Computed values

## Cs2AgTaSe4 [Fddd, No. 70], +1% [010] uniaxial strain
HSE06 results
calculated bandgap: 3.0 eV

## SnClBr3 [Cc, No. 9]
HSE06+D3(BJ) results
calculated bandgap: 2.8 eV

## SrYNO [P4/mmm], on the lattice of CaYNO
SCAN results
calculated bandgap: 0.4 eV

## Ni4Ag [R-3m, No. 166]
HSE06 results
calculated bandgap: 0.0 eV

## GaAl2P3 [P3m1, No. 156]
DD-PBE0 results
calculated bandgap: 2.2 eV

## MgMnPt2 [Pmmm, No. 47]
PBEsol results
calculated bandgap: 0.0 eV

## Ga3PAs2 [I-4m2, No. 119], +1.2% equibiaxial strain in (001)
PBE0 results
calculated bandgap: 2.1 eV

## CdMgO2 [P6_3/mmc, No. 194]
r2SCANh results
calculated bandgap: 0.5 eV

## Y3LuO6 [P3m1]
HSE06 results
calculated bandgap: 5.8 eV

## ZnPbF6 [R-3, No. 148]
DD-PBE0 results
calculated bandgap: 4.5 eV

## AgPbCl3 [Pm]
HSE06 results
calculated bandgap: 3.9 eV

## NbZrSnSe6 [R3, No. 146]
HSE06 results
calculated bandgap: 0.0 eV

## AlGaP2O8 [C2, No. 5]
HSE06 results
calculated bandgap: 7.0 eV

## PtZn2Al [P4/mmm, No. 123]
HISS results
calculated bandgap: 0.0 eV

## CdZn6Se7 [R3m, No. 160]
EV93 results
calculated bandgap: 1.6 eV

## Mg2Hf2Pd [I4/mmm]
OFR2 results
calculated bandgap: 0.0 eV

## Ag2HgSnS2Se2 [C2]
r2SCANh results
calculated bandgap: 0.6 eV

## LaTaO4 [Cmc21], +1.5% biaxial strain in the (100) plane
HSE06 results
calculated bandgap: 5.1 eV

## Sb4TeSe5 [Cm, No. 8]
HSE06+D3(BJ) results
calculated bandgap: 0.3 eV

## Al7As4Sb3 [R3m]
HISS+SOC results
calculated bandgap: 1.3 eV
experiment: Al7As4Sb3 (alloy, F-43m): band gap = 1.64 eV (film, photocurrent spectrum)

## Pd4ZnCuAl2 [Cmmm, No. 65]
HSE06 results
calculated bandgap: 0.0 eV

## LuCoBN [P4/nmm, No. 129]
MS1 results
calculated bandgap: 0.0 eV

## ZrVBi [I4/mmm, No. 139]
HSE06 results
calculated bandgap: 0.0 eV

## LiYRhAs [F-43m], on the lattice of LiYRhSb
HSE06 results
calculated bandgap: 0.0 eV

## Mg2GeO4 [P-3m1, No. 164], lattice fixed to that of Mg2SiO4
r2SCAN+D3(BJ)-ATM results
calculated bandgap: 4.7 eV
experiment: Mg2GeO4 (spinel, Fd-3m): optical gap = 5.1 eV (film, spectroscopic ellipsometry)

## CdMg2S2Se [R3m, No. 160], at 2 GPa
HISS results
calculated bandgap: 3.1 eV

## La2Ge2Se [R-3m, No. 166], at 6 GPa
HSE06 results
calculated bandgap: 0.0 eV

## ZrSe3 [P2_1/m, No. 11], -1% [010] uniaxial strain
optPBE-vdW results
calculated bandgap: 0.3 eV
experiment: unstrained ZrSe3 (ZrSe3 type, P21/m): optical gap = 1.25 eV

## Sr4La2AlInO2 [I4/mmm, No. 139], lattice fixed to that of Ca4La2AlInO2
vdW-DF-C09 results
calculated bandgap: 0.0 eV

## Ga2CS [I-42d, No. 122]
HSE06 results
calculated bandgap: 2.5 eV

## TiMo2Sb [Ama2, No. 40]
HSE06 results
calculated bandgap: 0.0 eV

## Mo2CoP [Amm2, No. 38], lattice fixed to that of Ta2CoP
r²SCAN results
calculated bandgap: 0.0 eV